Calculated properties

compound & symmetry & case & method & mean atomic volume [Å³/atom] & experiment \\
\hline
SnSi$_3$C$_2$Ge$_2$ & Amm2 & at 6 GPa & PBEsol & 15 & - \\
TaSbO$_5$ & I4mm & - & LDA & 18 & - \\
Bi$_2$ScAlO$_6$ & P4/mmm & at 4 GPa & TPSS & 12 & - \\
PbCdTe2 & P3m1 & at 2 GPa & PBE & 39 & - \\
zincblende ZnS & - & - & PBE & 20 & volume 20.51 Å³/atom (diffraction) \\
β-Ga$_2$Se$_3$ & - & -1% biaxial strain in the (100) plane & PBE & 26 & unstrained Ga2Se3 (Cc): volume 24.56 Å³/atom (diffraction) \\
Ta$_2$Si$_6$CGe$_7$ & P3m1 & - & PBEsol & 20 & - \\
cubic NaTaO3 & Pm-3m & +3% biaxial strain in the (001) plane & SevenNet-0 (machine-learned potential) & 13 & unstrained NaTaO3 (Pm-3m): volume 12.15 Å³/atom (diffraction) \\
LiHS & Ama2 & - & PBE & 16 & volume 15.90 Å³/atom (diffraction) \\
NaAuCl2 & P4/mmm & - & r2SCAN & 21 & - \\
Si$_7$Ge$_4$Sn$_3$ & Cm & +1.2% biaxial strain in the (010) plane & PET-OMat-S (machine-learned potential) & 25 & - \\
ZrNiSi$_2$ & Pmn2$_1$ & -1.5% biaxial strain in the (100) plane & PBE & 14 & - \\
MnFe2Ni9 & P-3m1 & -3% biaxial strain in the (0001) plane & SevenNet-l3i5 (machine-learned potential) & 11 & - \\
Ge$_2$SiN$_4$ & Cc & -4.5% biaxial strain in the (010) plane & SevenNet-0 (machine-learned potential) & 10 & - \\
NbP & I41md & -2% uniaxial strain along [110] & PET-OMAD-S (machine-learned potential) & 15 & - \\
fcc Ir & Fm-3m & - & PBEsol & 14 & volume 14.15 Å³/atom (diffraction) \\